Simulation summary

Co2SeI2 (I-4m2) by r²SCAN+rVV10 => net magnetic moment 0.0 μB per atom
hexagonal NaTlS₂ (P6₃/mmc, #194) by DFT (r2SCAN) => volume 23 Å³ per atom
tetragonal Ba₃BiMnF₅ (P4/nmm, #129) by r²SCAN+U => density 5.73 g/cm³, energy above competing phases -19 meV/atom
monoclinic Cs₂TlBiBr₆ (C2/m, #12) by r²SCAN+rVV10 => net magnetic moment 0.0 μB per atom
UPt2 (Cmcm) by DFT (r2SCAN) => volume 20 Å³ per atom [measured: volume 18.61 Å³/atom (diffraction)]
shandite Co₃Sn₂S₂ by DFT (r2SCAN) => shear modulus 63 GPa, Young's modulus 160 GPa
cubic Cs₂TlBiF₆ (Fm3̄m, #225) by r²SCAN+rVV10 => density 5.76 g/cm³, cohesive energy 3.81 eV/atom
rhombohedral RbK₂Cd₃Sb₃ (R32, #155) by HSEsol => formation energy -0.4 eV per atom
rhombohedral lithium osmate (R3̄c, #167) by a study of an altermagnet's splitting in HSE06 (with r²SCAN's k-mesh correction) => mean altermagnetic splitting in HSE06 0.084 eV
cubic lutetium hexaboride (Pm3̄m, #221) by DFT (r2SCAN) => net magnetic moment 0.0 μB per atom
triclinic MnCrOF₅ (P1, #1), transition: Néel by r²SCAN+rVV10 fit to orders, Monte Carlo => Néel temperature by the fit to orders 101 K
monoclinic NaCuZr₂S₅ (C2/m, #12) by hybrid DFT (HSE06) => calculated least direct gap 1.48 eV
CsInS2 (R-3m) by r²SCAN+rVV10 => density 4.88 g/cm³, energy above competing phases 97 meV/atom, cohesive energy 3.51 eV/atom
orthorhombic Ba₂Sc₂O₅ (Pbam, #55) by DFT (r2SCAN) => density 5.24 g/cm³, energy above competing phases 18 meV/atom, cohesive energy 6.35 eV/atom
triclinic RbSbSe₃ (P1̄, #2) by optB86b-vdW => volume 31 Å³ per atom
tetragonal Sr₂MnSbO₆ (I4/mmm, #139) by DFT (r2SCAN) => largest atomic moment 3.29 μB, magnetisation 0.00 T, size of the spin polarisation at Fermi level 0.0 %, lead of parallel spins over the best other order -5 meV per magnetic atom